Simulation summary

r2SCAN predicts that Mn2PtAl (I4/mmm) has a maximum local magnetic moment of 3.80 μB, a saturation magnetization of 0.00 T, an abs(P(E_F)) of 0.0 % and an energy change from FM to the most stable non-FM ordering of -62 meV per magnetic atom.
r2SCAN predicts that NiFe₂TiO₆ (R3, #146) has an atomic volume of 10.0 A^3/atom.
r2SCAN gives Mg₅Tl (R3, #146) a ΔE_f of 0.02 eV atom⁻¹.
r2SCAN+D4 predicts that HgBr2 (Pbca) has an atomic volume of 32.8 A^3/atom. In experiments on HgBr2 (Cmc21), the volume is 32.73 Å³/atom (diffraction).
r2SCAN gives KRhF₄ (Cmcm, #63) a mass per unit volume of 3.85 g/cm³, a decomposition energy (negative if stable) of 31 meV atom⁻¹ and a cohesive energy of the solid of 3.87 eV atom⁻¹.
PBEsol gives BaAgP (I41md) a mass per unit volume of 6.13 g/cm³.
r2SCAN predicts that CsZn₄SbAs₂ (P4/mmm, #123) has a net spin moment of 0.00 μB/atom.
r2SCAN gives ThVO4F (Cmce) a mass per unit volume of 5.33 g/cm³, a decomposition energy (negative if stable) of -30 meV atom⁻¹ and a cohesive energy of the solid of 6.71 eV atom⁻¹.
r2SCAN+rVV10 predicts that LiNbN2 (Pc) has an atomic volume of 11.2 A^3/atom.
r2SCAN with spin-orbit coupling in second variation predicts that MnOsF₇ (P3m1, #156) has a r2SCAN m_orb at the site with the largest local moment of 0.001 μB.
PBEsol+DMFT at 600 K, paramagnetic predicts that CaNiV₂O₅ (C222₁, #20) (double counting: following, kelvin: 600) has a paramagnetic bandgap E_g calculated with DMFT of 0.7 eV, a largest long-time local moment (z component, paramagnetic DMFT) of 1.9 μB and a largest DMFT instantaneous on-site magnetic moment (z component) of 2.16 μB.
PBE predicts that BaPtAl₄Si₂ (P4/mmm, #123) has a net spin moment of 0.00 μB/atom.
HSE06 gives Sm₂CuFeO₆ (P2₁/c, #14) (remark: 4f levels left out) a calculated direct gap E_g^dir of 1.93 eV.
r2SCAN gives BaMg2Si2O7 (C2/c) a clamped-ion permittivity ε_∞ computed with the r2SCAN functional of 2.72.
HSE06 predicts that Cs₂LiVO₄ (I4̄, #82) has a calculated band gap E_g of 5.39 eV. Measurements on Cs2LiVO4 (Cmc21) find an optical gap of 3.7 eV (at an unstated temperature, by diffuse reflectance, on a polycrystalline sample).
r2SCAN predicts that 4H-AlN (P63mc) has a ΔE_f of -1.62 eV atom⁻¹. When AlN (wurtzite, P63mc) is measured, the formation enthalpy is -318.4 kJ/mol (300 K).
r2SCAN+rVV10 gives Y₂Te₃ (yttrium sesquitelluride) (R3̄m, #166) an E_exfol of 15.9 meV Å⁻².
r2SCAN+rVV10 gives ZrBrCl (P2₁/m, #11) a calculated band gap E_g of 0.41 eV.
r2SCAN gives Sr₂Bi₂O₃Se₂ (C2, #5) an atomic volume of 22.4 A^3/atom.
r2SCAN gives MgS (magnesium sulphide) (Pm3̄n, #223) a mass per unit volume of 1.68 g/cm³, a decomposition energy (negative if stable) of 125 meV atom⁻¹ and a cohesive energy of the solid of 3.88 eV atom⁻¹. When MgS (Fm-3m) is measured, the cohesive energy is 185 kcal/mol, or 4.01 eV per atom (298 K). When MgS (cubic, Fm-3m) is measured, the density is 2.68 g/cm³ (theoretical density).
PBE predicts that CaB₂O₂F₄ (Fdd2, #43) has a mass per unit volume of 2.78 g/cm³ and a cohesive energy of the solid of 5.85 eV atom⁻¹.
HSEsol gives LuGeCl7 (R-3) a calculated direct gap E_g^dir of 6.04 eV, a mass per unit volume of 2.66 g/cm³ and a decomposition energy (negative if stable) of 1 meV atom⁻¹.
PBE predicts that Tl₂BiF₅ (C2/c, #15) has a mass per unit volume of 7.03 g/cm³, a decomposition energy (negative if stable) of -2 meV atom⁻¹ and a cohesive energy of the solid of 3.64 eV atom⁻¹.
r2SCAN predicts that La6Al2As7 (R-3) has a net spin moment of 0.00 μB/atom.
HSE06 gives Sr₂PdO₃ (Immm, #71) a calculated band gap E_g of 2.05 eV.
r2SCAN predicts that CsTmZnTe₃ (Cmcm, #63) has an atomic volume of 36.2 A^3/atom. When it is measured, the volume is 34.86 Å³/atom (153 K, diffraction).
r2SCAN gives NiO₂ (nickel(IV) oxide) (Pnma, #62) a net spin moment of 0.00 μB/atom.
evGW0 from PBE gives elpasolite Rb₂NaAlF₆ an evGW0 direct band gap of 12.60 eV.
r2SCAN predicts that Li₂TiSiO₅ (lithium titanosilicate) (P1, #1) has a modulus of rigidity of 75 GPa and a Young's modulus E of 177 GPa.
r2SCAN predicts that Ti₅Ni₃ (I4/mcm, #140) has a net spin moment of 0.00 μB/atom.
r2SCAN predicts that V₂BC (Cmcm, #63) has a bulk modulus B of 282 GPa.
DD-r2SCANH with spin-orbit coupling predicts that Cs2LiAuCl6 (C2/m) has an excess of the smallest direct bandgap over the fundamental bandgap at the DD-r2SCANH level of 0.12 eV.